Simulation summary

ordered Hf₀.₅Ti₀.₅S₂ [P2/m] was studied in rev-vdW-DF2, where its volume per atom equals 20.1 Å³/atom.

Within DFT-PBEsol, ScTaO₄ (scandium tantalate) [P2₁] (biaxially strained by +3% in the (100) plane) is found to have a volume per atom of 11.2 Å³/atom.

ordered In₀.₅Ga₀.₂₅Al₀.₂₅N [P3m1] was studied in DFT-PBE, where its volume per atom equals 13.6 Å³/atom.

Ga2AlP3 [Cmc21] (Cmc21 order with 44% unlike pairs) was studied in DFT-PBE, where its volume per atom equals 21.2 Å³/atom.

InGaAl2O6 [Cm] (-1% uniaxial strain along [100]) was studied in DFT-PBE, where its volume per atom equals 11.5 Å³/atom.

NbTi₂ [P3̄m1] was studied in DFT-PBE, where its volume per atom equals 17.8 Å³/atom.

ordered Ge₀.₂₅Si₀.₇₅ [Pmm2] (P = 2 GPa) was studied in DFT-PBEsol, where its volume per atom equals 20.3 Å³/atom.

Within LAK, cubic LaFeO3 [Pm-3m] (at 2 GPa) (remark: doubtful) is found to have a volume per atom of 12.2 Å³/atom. In experiments on LaFeO3 (Pnma) at ambient pressure, the volume is 12.10 Å³/atom (50 K, diffraction).

Within PBE+D3(BJ), ordered SbSBr₀.₂₅I₀.₇₅ [Pm] (uniaxially strained by +1% along [001]) is found to have a volume per atom of 28.3 Å³/atom.

Within PET-MAD-S 1.6+D3(BJ) (machine-learned potential), Y2Ga2AlInN6 [P1] (P1 order with 57% unlike pairs) is found to have a volume per atom of 13.6 Å³/atom.

Within DFT-r2SCAN, zinc-blende lead(II) sulfide is found to have a volume per atom of 36.0 Å³/atom. Experimentally, PbS (Fm-3m) has a volume of 25.98 Å³/atom (200 K, diffraction).

Within DFT-PBEsol, Pt₃LaB [P6/mmm] (biaxially strained by -0.8% in the (0001) plane) is found to have a volume per atom of 16.5 Å³/atom.

Within DFT-PBE, MoNbN₂ [P3̄m1] (uniaxially strained by -1% along [0001]) is found to have a volume per atom of 10.4 Å³/atom.

TiAl₂Ba₃O₈ [Cm] was studied in SevenNet-0 (machine-learned potential), where its volume per atom equals 15.4 Å³/atom.

TaTiN2 [P-6] was studied in MACE-MPA-0 (machine-learned potential), where its volume per atom equals 10.7 Å³/atom.

Rh₂CuN₂Cl₂ [R3m] (biaxially strained by +0.75% in the (112̄0) plane) was studied in PET-OMAD-S (machine-learned potential), where its volume per atom equals 13.8 Å³/atom.

Ga₃As₂Sb [Cm] was studied in DFT-PBE, where its volume per atom equals 25.8 Å³/atom.

Within SevenNet-0 (machine-learned potential), ordered Sn₀.₃₇₅Ge₀.₃₇₅Si₀.₂₅ [P3m1] (biaxially strained by -0.5% in the (112̄0) plane) is found to have a volume per atom of 27.2 Å³/atom.

BP [P-6m2] was studied in DFT (LDA), where its volume per atom equals 15.4 Å³/atom. Experiment gives BP (F-43m) a volume of 11.77 Å³/atom (diffraction).

Mn₂PI [P3m1] was studied in rev-vdW-DF2 (remark: not the ground state), where its volume per atom equals 25.8 Å³/atom.

Within r2SCAN+D3(BJ), ZrPtSi [Pnma] is found to have a volume per atom of 16.1 Å³/atom. Experimentally, it has a volume of 16.17 Å³/atom (295 K, diffraction).

ordered Mg₀.₁₂₅Cd₀.₅Zn₀.₃₇₅O [Pm] was studied in DFT (LDA), where its volume per atom equals 13.3 Å³/atom.

Within PET-MAD-S 1.6 (machine-learned potential), MgZnO2 [Pm] is found to have a volume per atom of 11.8 Å³/atom.

Within DFT-PBE, InGaN2 [P3m1] (-2.4% uniaxial strain along [1-100]) is found to have a volume per atom of 13.7 Å³/atom.

Within DFT-PBE, ordered Mg₀.₅Cd₀.₂₅Zn₀.₂₅Te [Pm] (ordered, space group Pm, 62% unlike pairs) is found to have a volume per atom of 33.6 Å³/atom.

CuGaS₂ (copper gallium disulfide) [P3m1] was studied in DFT-PBEsol, where its volume per atom equals 18.8 Å³/atom. As measured, CuGaS2 (I-42d) has a volume of 18.75 Å³/atom (diffraction).

SnAl₄O₈ [C2/m] was studied in rigid-ion Morse (force field), where its volume per atom equals 10.2 Å³/atom.

MoK₃Br₆ [Fm3̄m] was studied in MACE-MPA-0 (machine-learned potential), where its volume per atom equals 37.2 Å³/atom.

Within DFT-PBEsol, NiIr₃Si₈ [Pmmm] is found to have a volume per atom of 14.7 Å³/atom.

tetradymite-type Sb2SeTe2 [R-3m] (-0.8% biaxial strain in the (0001) plane) was studied in PBE+D3(BJ), where its volume per atom equals 29.5 Å³/atom. Experiment gives unstrained Sb2SeTe2 (R-3m) a volume of 30.32 Å³/atom (302 K, diffraction).

ZrPCl [P4̄m2] (P = 1 GPa) was studied in DFT (LDA), where its volume per atom equals 20.1 Å³/atom.

Within Vashishta (force field), 6H-silicon carbide [P6₃mc] (initial space group P63mc) is found to have a volume per atom of 10.3 Å³/atom. In the lab, SiC (P63mc) shows a volume of 10.36 Å³/atom (6-layer polytype, diffraction).